Calculated properties

A neutral S vacancy in Zr4InC2S (P-6m2, hexagonal) (supercell of 32 atoms) was studied in HSE, where its density of states within about 0.4 eV of the Fermi energy equals 0.226 states/eV per atom.
Within GGA-PBEsol, Y6Au5Sn (Cmmm) is found to have an E_f of -0.84 eV atom⁻¹.
Within GGA-PBEsol, a neutral Ge vacancy in Si4C3Ge (Pmc2_1, orthorhombic) (32-atom supercell, referenced to the pure elements) is found to have an E_form of 2.67 eV.
Within HSE, a Zr-for-Ag substitution in chalcopyrite AgGaTe2 (1 out of 8) is found to have a calculated maximum bandgap in the neighbourhood of the Fermi energy of 0.842 eV, a calculated energy gap between occupied and unoccupied states of 0.000 eV and a highest spin moment of any atom of 0.671 Bohr magnetons. In experiments on undoped AgGaTe2 (I-42d), the band gap is 1.32 eV.
Within GGA-PBEsol, a Fe-for-Cu substitution (site 1 of 2) in La3Cu2BiO8 (P4mm, tetragonal) (1 out of 4) is found to have a density of states within about 0.4 eV of the Fermi energy of 0.141 states/eV per atom and a highest spin moment of any atom of 2.442 Bohr magnetons.
In4Se3S (P1, triclinic) was studied in DFT-LDA, where its mh* (harmonic average over directions) equals 0.292 m0.
Within GGA-PBEsol, the (100) surface of Sc2NiCu6 (C2/m) (10.9 Å film) is found to have a work function of 4.50 eV.
Within HISS, a Br-for-Se substitution in Pd3Se (Cmcm, orthorhombic) (1 out of 8) is found to have a density of states within about 0.4 eV of the Fermi energy of 0.256 states/eV per atom.
A P-for-O substitution (6-fold site) in Sr6ZrO8 (Fm-3m, cubic) (dopant: P, 12.5%) was studied in BLYP, where its net spin magnetic moment per cell equals 1 Bohr magnetons and its highest spin moment of any atom equals 0.663 Bohr magnetons.
Cs3K2LiBi2 (R-3m, rhombohedral) was studied in TPSS (remark: doubtful), where its mh* (harmonic average over directions) equals 1.647 m0.
A S-for-I substitution (site 1 of 2) in a sheet of ZrI2 (1 out of 24) was studied in GGA-PBEsol (remark: doubtful), where its electron affinity (EA) equals 3.74 eV.
The (110) surface of Ba2LaAu (P4mm) (13.8 Å film) was studied in HSEsol+SOC, where its work function equals 2.37 eV.
Within rVV10, a Sn-for-Ge substitution (site 1 of 2) in Si4CGe3 (P-4m2, tetragonal) (1 out of 12) (remark: doubtful: it includes the strain energy of another functional's geometry) is found to have a substitution energy of 0.96 eV.
a MoRu2Co(11-20) slab (P-6m2, hexagonal) (6.7-Å-thick slab) was studied in PBEsol+DMFT, where its largest local d moment surviving at long times in the paramagnet equals 1.304 Bohr magnetons, its maximum short-time (τ = 0) d-shell moment equals 1.812 Bohr magnetons and its quasiparticle mass renormalization equals 2.278.
Within RS-DDH, a neutral As vacancy (site 2 of 2) in Al5As3Se3 (Pm, monoclinic) (supercell of 33 atoms) is found to have a calculated maximum bandgap in the neighbourhood of the Fermi energy of 0.874 eV, a calculated energy gap between occupied and unoccupied states of 0.874 eV, a net spin magnetic moment per cell of 1 Bohr magnetons and a highest spin moment of any atom of 0.089 Bohr magnetons.
an Al5P2As2Sb(010) slab (Cm, monoclinic) (4.0-Å-thick slab) was studied in WC, where its electron affinity (EA) equals 3.58 eV.
Neutral P on the Al site (site 2 of 3) in Al3NP2 (P-4m2, tetragonal) (48-atom supercell, referenced to the pure elements) was studied in GGA-PBEsol, where its E_form equals 2.21 eV.
a Co4PtNi8(100) slab (C2/m, monoclinic) (11.7-Å-thick slab) was studied in GGA-PBEsol, where its surface energy γ equals 2.79 J/m^2.
Bi2SbAu3F18 (Immm, orthorhombic) was studied in GGA-PBEsol, where its density of states within about 0.4 eV of the Fermi energy equals 0.233 states/eV per atom.
an alpha-HoSF(100) slab (5.6-Å-thick slab) was studied in SevenNet-0 (machine-learned potential), where its surface energy γ equals 0.82 J/m^2.
A neutral Li interstitial in AgCuAsO4 (I-4) (28-atom cell) was studied in PBEsol+SOC, where its calculated energy gap between occupied and unoccupied states equals 0.000 eV.
Neutral interstitial Br in Li5NBr2 (Immm, orthorhombic) (40-atom supercell, referenced to the pure elements) was studied in DFT-LDA (remark: doubtful: it includes the strain energy of another functional's geometry), where its E_form equals -0.13 eV.
SrCaNCl (R3m, rhombohedral) was studied in revTPSS, where its conduction-band effective mass equals 0.58 m0.
A (001) slab of VSiO3 (~10 Å thick, indexed on the ordered crystal's axes) was studied in r²SCAN (remark: not the ground state), where its work function equals 4.03 eV.
The (100) surface of Ba2TeH2 (I4/mmm) (13.0 Å film) was studied in HSE, where its surface energy γ equals 0.74 J/m^2.
VMo4Ge3 (I4/mcm, tetragonal) was studied in GGA-PBEsol, where its calculated Eg equals 0.00 eV.
MoSn3S4Te4 (Cm, monoclinic) was studied in HSE, where its density of states within about 0.4 eV of the Fermi energy equals 0.399 states/eV per atom.
a cristobalite-type GeO2(100) slab (P4_12_12, tetragonal) (12.5-Å-thick slab) was studied in PBEsol+D3(BJ) (remark: doubtful: it includes the strain energy of another functional's geometry), where its surface energy γ equals 0.50 J/m^2.
An atomically thin sheet of HfSSe (C2/m, monoclinic) (3L) was studied in r²SCAN+D3(BJ), where its cleavage energy equals 0.35 J/m^2.
Within vdW-DF2, a Ti2NbGe6(001) slab (C222, orthorhombic) (6.7-Å-thick slab) is found to have a calculated Eg of 0.00 eV.
Neutral Mn on the Nb site (next to 12 Mn, 3 Nb and 1 W) in Nb3WMn8 (P3m1, trigonal) (36-atom supercell, referenced to the pure elements) was studied in r²SCAN+rVV10 (remark: doubtful), where its E_form equals -2.49 eV.
The (001) surface of PdAu2Zn6 (C2/m) (7.8 Å film) was studied in GGA-PBEsol, where its surface energy γ equals 1.22 J/m^2.